DFT results

ordered W0.5Mo0.5 (R-3m, no. 166) / LAK / density of states within about 0.2 eV of the Fermi energy 0.646 states/eV per atom / Fermi-surface average of v_F 7.285 10⁵ m/s
ordered MoSe0.5Te1.5 (P3m1, no. 156) / LDA / calculated minimum direct band gap 0.959 eV
tantalum titanium carbide (Ta2TiC3) (P-3m1, no. 164) / PBE / length of lattice vector a 3.141 Å / lattice parameter c 7.660 Å / ρ 11.31 g cm⁻³ / nearest-neighbor distance averaged over all atoms 2.212 Å / min. C–1NN distance 2.202 Å / longest C–neighbour distance in the first coordination sphere 2.237 Å
LiMn2N2F2 (Cm, no. 8) / PBE (remark: not the ground state) / min. N–1NN distance 1.783 Å / longest N–neighbour distance in the first coordination sphere 2.110 Å
Ti3Ta3C4Si2 (P3m1, no. 156) / PET-OMat-S (machine-learned potential) / B_0 210 GPa
molybdenum vanadium tin sulfide (Mo2VSnS8) (P-6m2, no. 187) / PBE+D3(BJ) / heat of formation -0.7 eV atom⁻¹
hexagonal diamond (carbon), +1.6% (0001) biaxial strain, out-of-plane dimension fixed / PBE / m_e* 0.39 m0 [expt.: unstrained C (diamond, Fd-3m): electron mass 0.386 m_e (single crystal, conductivity, time-resolved cyclotron resonance)]
CdNSe3 (C2/m, no. 12) / PBE+D3(BJ) / avg. NN distance at the Cd site (6 neighbors) 2.816 Å
GdYPt2Bi2 (R3m) / LAK / total magnetic moment per atom 1.2 μ_B/atom
barium calcium hafnium oxide (BaCaHf2O6) (P4mm, no. 99), P4mm-ordered, unlike-pair fraction 33% / MACE-MPA-0 (machine-learned potential) / volume per atom 14 Å^3/atom
TaGeC2 (P3m1, no. 156), at the lattice parameters of TaSiC2 / r²SCAN / calculated bandgap 0.0 eV
HfZrSnSe6, sheet / WC / IP 5.7 eV
Bi4AsO4I (C2/m, no. 12) / PBEsol / ρ 9.374 g cm⁻³ / nearest-neighbor distance averaged over all atoms 2.446 Å / length of lattice vector a 12.87 Å / unit-cell edge length b 3.897 Å / lattice parameter c 8.097 Å / β angle of the conventional unit cell 106.0 °
elpasolite Rb2KFeF6 / PBE+U / maximum spin magnetic moment on a single atom 4.420 Bohr magnetons
Mg2Zn3O5 (I-4m2), +0.75% uniaxial strain along [001] / PBEsol (remark: doubtful: the differences between the cells may be largely numerical noise or rounding) / m_e* 0.24 m0
WReSSe3 (P3m1, no. 156) / r²SCAN / total magnetic moment per atom 0.2 μ_B/atom
Hf2W3N5 (R-3m) / LAK (remark: doubtful: it includes the strain energy of another functional's geometry) / heat of formation -0.5 eV atom⁻¹
Ta-W-Ru-Co compound TaWRu2Co2 (Imm2, no. 44) / PET-OMat-S (machine-learned potential) (remark: without LO-TO splitting) / maximum zone-center phonon frequency (no LO-TO splitting) 351 1/cm
tantalum molybdenum oxide (TaMoO4), 2D sheet / RPBE / density of states within about 0.2 eV of the Fermi energy 0.296 states/eV per atom
ordered MoS1.5Te0.5 (Imm2, no. 44), +2.25% (010) biaxial strain, out-of-plane dimension fixed / MACE-MPA-0+D3(BJ) (machine-learned potential) / total energy per atom referenced to zero strain 15.69 meV per atom / mean in-plane stress σ_∥ (positive = tensile) 5.250 GPa
manganese disulfide (Pnnm, no. 58) / PBE / longest S–neighbour distance in the first coordination sphere 2.367 Å
high quartz (silica), -1% equibiaxial strain in (0001) / PBE / length of lattice vector a 5.056 Å / lattice parameter c 5.654 Å / ρ 2.391 g cm⁻³ / nearest-neighbor distance averaged over all atoms 1.620 Å / min. O–1NN distance 1.620 Å / longest O–neighbour distance in the first coordination sphere 1.620 Å [expt.: unstrained SiO2 (β-quartz, P6222): a = 5.01, c = 5.47 Å, density 2.53 g/cm³]
NbWS3Se (P3m1, no. 156) / PBE+D3(BJ) / volume per atom 19 Å^3/atom
BiSb3Se3Te3 (R3m), +2.4% biaxial strain in the (001) plane, other dimensions held / PBE+D3(BJ) / nearest-neighbor distance averaged over all atoms 2.980 Å / min. Sb–1NN distance 2.870 Å / longest Sb–neighbour distance in the first coordination sphere 3.199 Å
HfZr3O8 (P-42m) / PBEsol (remark: doubtful: the result may have an error that comes from the set-up or the analysis) / longest Zr–neighbour distance in the first coordination sphere 2.340 Å
Pt-Pd-Au-In compound PtPdAuIn (Pmm2, no. 25), +1% equibiaxial strain in (001) / PBE / density of states within about 0.2 eV of the Fermi energy 0.300 states/eV per atom / Fermi-surface average of v_F 8.027 10⁵ m/s / total energy per atom referenced to zero strain 2.176 meV per atom / mean in-plane stress σ_∥ (positive = tensile) 1.958 GPa
zinc ruthenium arsenide (ZnRuAs2) (R3m, no. 160) / MACE-MPA-0 (machine-learned potential) / volume per atom 22 Å^3/atom
trigonal Te (P3221), +3.6% uniaxial strain along [0001], other dimensions held / PBE (remark: without LO-TO splitting) / maximum zone-center phonon frequency (no LO-TO splitting) 125 1/cm [expt.: unstrained Te (crystalline tellurium, P3121): highest zone-centre phonon 142 cm⁻¹ (Raman scattering)]
molybdenum telluride (Mo4Te3) (R-3m, no. 166), +1.6% equibiaxial strain in (0001) / PET-OMAD-S (machine-learned potential) / volume per atom 19 Å^3/atom
magnesium mercury sulfide (Mg5HgS6) (P3m1, no. 156) / PET-OMat-S (machine-learned potential) / volume per atom 24 Å^3/atom
thallium gallium zirconium oxide (TlGaZr2O6) (Amm2, no. 38) / PBEsol / m_e* 0.43 m0
ordered Si0.5Ge0.25Sn0.25 (Pmm2, no. 25) / PBE0 (remark: doubtful: the step to a band edge, which was taken from another method's bands, may not hold here) / calculated minimum direct band gap 1.493 eV